Simulation summary

r2SCAN gives SrRh<sub>2</sub>Ga<sub>3</sub> [No. 191] a volume of 18.2 Å³ per atom.

r2SCAN+rVV10 predicts that KScSe<sub>2</sub> [No. 166] has a volume of 25.7 Å³ per atom.

r2SCAN gives CaYPt<sub>4</sub>Si<sub>4</sub> [No. 99] a volume of 17.3 Å³ per atom.

r2SCAN gives MgZrPt [No. 62] a volume of 19.2 Å³ per atom.

r2SCAN gives YIrSb [No. 189] a volume of 21.1 Å³ per atom.

r2SCAN predicts that Zr<sub>2</sub>Fe<sub>3</sub>Ru [No. 194] has a volume of 15.4 Å³ per atom.

r2SCAN predicts that LaIrSi [No. 198] has a volume of 22.0 Å³ per atom. Measurements on LaIrSi (P213) find a volume of 21.47 Å³/atom (diffraction).

r2SCAN+rVV10 gives C<sub>5</sub>H<sub>4</sub>O<sub>3</sub>N<sub>2</sub> [No. 36] a volume of 9.0 Å³ per atom. Experiment gives it a volume of 9.65 Å³/atom (298 K, diffraction).

r2SCAN gives Ca<sub>3</sub>Mg<sub>2</sub>Pt<sub>3</sub>In [No. 38] a volume of 21.8 Å³ per atom.

r2SCAN+rVV10 predicts that RbSrAcCl6 [P-31c] has a volume of 36.2 Å³ per atom.

r2SCAN gives Rb<sub>2</sub>BaPu<sub>2</sub>O<sub>7</sub> [No. 139] a volume of 17.8 Å³ per atom.

r2SCAN predicts that YHfRh [No. 74] has a volume of 21.2 Å³ per atom.

r2SCAN+U+rVV10 gives CsAgCo<sub>2</sub>Br<sub>6</sub> [No. 15] a volume of 31.3 Å³ per atom.

r2SCAN gives MnPd5Zn4 [P4/mmm] a volume of 14.1 Å³ per atom.

r2SCAN predicts that Sc<sub>2</sub>Mg<sub>3</sub>Zn<sub>2</sub> [No. 65] has a volume of 20.6 Å³ per atom.

r2SCAN+rVV10 predicts that Cs3CuHf2Te10 [P-1] has a volume of 37.4 Å³ per atom.

r2SCAN predicts that Sc5MgPt4 [P4/mmm] has a volume of 18.6 Å³ per atom.

r2SCAN+rVV10 gives SnSb<sub>4</sub>Se<sub>7</sub> [No. 11] a volume of 27.9 Å³ per atom.

r2SCAN predicts that Mg<sub>2</sub>Ag<sub>5</sub>Sn [No. 139] has a volume of 18.4 Å³ per atom.

r2SCAN+U predicts that Ba<sub>3</sub>Mn<sub>2</sub>TaO<sub>9</sub> [No. 12] has a volume of 12.9 Å³ per atom.

r2SCAN gives K2ZnP4O12 [Cc] a volume of 13.7 Å³ per atom.

r2SCAN predicts that VFeGe [No. 12] has a volume of 12.9 Å³ per atom.

r2SCAN+rVV10 gives Y<sub>8</sub>Bi<sub>3</sub>Te<sub>4</sub>Se [No. 166] a volume of 29.1 Å³ per atom.

r2SCAN predicts that LiLa2Pt4Ge3 [P-4m2] has a volume of 19.1 Å³ per atom.

r2SCAN+rVV10 gives C<sub>13</sub>H<sub>19</sub>N<sub>3</sub>O<sub>5</sub> [No. 4] a volume of 8.3 Å³ per atom.

r2SCAN+U predicts that PrNiO<sub>3</sub> perovskite [No. 62] has a volume of 11.2 Å³ per atom. Measurements on PrNiO3 (Pnma) find a volume of 11.11 Å³/atom (diffraction).

r2SCAN gives NaBaBiZrO<sub>6</sub> [No. 216] a volume of 14.4 Å³ per atom.

r2SCAN gives RbLiCN<sub>2</sub> [No. 13] a volume of 14.8 Å³ per atom.

r2SCAN predicts that TaAl<sub>28</sub> [No. 217] has a volume of 16.2 Å³ per atom.

r2SCAN+rVV10 gives C<sub>24</sub>H<sub>10</sub>Br<sub>2</sub>F<sub>8</sub>N<sub>4</sub> [No. 2] a volume of 11.2 Å³ per atom. In the lab, it shows a volume of 11.85 Å³/atom (150 K, diffraction).

r2SCAN predicts that CaMg<sub>2</sub>Ga<sub>2</sub> [No. 12] has a volume of 23.4 Å³ per atom.

r2SCAN gives Pd5Cu4Al [P4/mmm] a volume of 13.3 Å³ per atom.